Q: What does DFT-r2SCAN give for hafnium niobium carbide (HfNb2C2) [R-3m]?
A: The bulk modulus B_0 is 236 GPa.

Task: estimate the DFT-r2SCAN result for TlTeI3 [P1].
Answer: calculated band gap 1.6 eV

Q: What does harmonic phonons (r2SCAN+U, with PBEsol+U's Born charges) give for Cu2VO7As [Cm]?
A: The lowest q = 0 optical phonon wavenumber at the r2SCAN+U level (negative for an unstable mode) is 38 cm^-1, the r2SCAN+U wavenumber of the highest optical mode at Γ excluding the non-analytical term is 987 cm^-1, the minimum phonon frequency over cell-doubling q-points calculated with r2SCAN+U (negative values indicate imaginary modes) is 43 cm^-1, the wavenumber of the largest imaginary mode at the r²SCAN+U level (written as negative, 0 if absent) is 0 cm^-1, the highest lattice vibrational frequency from r2SCAN with a Hubbard U correction is 1020 cm^-1 and the average vibrational frequency from r2SCAN with a Hubbard U correction is 384 cm^-1.

Q: What does DFT-r2SCAN give for sulvanite-type copper vanadium telluride [P-43m]?
A: The formation energy from the elements is -0.3 eV atom⁻¹.

Task: estimate the DFT-r2SCAN result for Ta2Ni3Ru3 [Pmmm].
Answer: density ρ 13.15 g/cc, energy relative to competing phases 10 meV atom⁻¹, cohesive energy per atom 6.37 eV atom⁻¹ and electronic DOS g(E_F) 0.67 per eV per atom

Task: estimate the an index that was given by hand result for Ba3Sb2O [Pbam] (gap: HSE06, wavelength: 532, pitch: 239, height: 266) (remark: with an index that was given by hand).
Answer: efficiency η of a metalens zone (λ = 532 nm) 11.6 %, n_film(532 nm) 3.16 and imaginary part of the film's refractive index at 532 nm 0.85

Task: estimate the r2SCAN+rVV10 result for ordered ZnSe0.75S0.25 [R3m].
Answer: density ρ 5.09 g/cc, energy relative to competing phases 9 meV atom⁻¹ and cohesive energy per atom 3.09 eV atom⁻¹

Task: estimate the DFT-r2SCAN result for Al2Mg3Si3O12 [Ia-3d].
Answer: average volume per atom 9 A^3/atom
Experimentally, Al2Mg3Si3O12 (Ia-3d) has a volume of 9.40 Å³/atom (298 K, diffraction).

Task: estimate the HSE06, on the structure from r2SCAN+U result for Ca2CoSi2O7 [P-421m].
Answer: high-frequency relative permittivity 2.83

Task: estimate the DFT-r2SCAN result for InAgGeSe4 [I-4].
Answer: r2SCAN high-frequency relative permittivity 7.64

Q: What does r2SCAN+rVV10 give for Na3SbO4 (sodium orthoantimonate) [P2/c]?
A: The shear modulus is 54 GPa and the Young's modulus E is 133 GPa.

Q: What does rev-vdW-DF2 give for Sb3SiSe6 [R3]?
A: The formation energy from the elements is -0.1 eV atom⁻¹.

Q: What does HSEsol give for Ba2H2O [Ibam]?
A: The average volume per atom is 24 A^3/atom.

Q: What does DFT-r2SCAN give for lithium scandium vanadium oxide (LiScVO4) [Imma]?
A: The magnetic moment is 0.0 μB per atom.

Q: What does DFT-r2SCAN give for Ag2W2O7 (silver ditungstate) [P-1]?
A: The r2SCAN Boltzmann-transport lattice thermal conductivity κ_l along the best-conducting direction at 300 K is 1.50 W m-1 K-1.

Q: What does r2SCAN+rVV10 give for lanthanum platinum telluride (La4Pt3Te) [Cmcm]?
A: The bulk modulus B_0 is 77 GPa.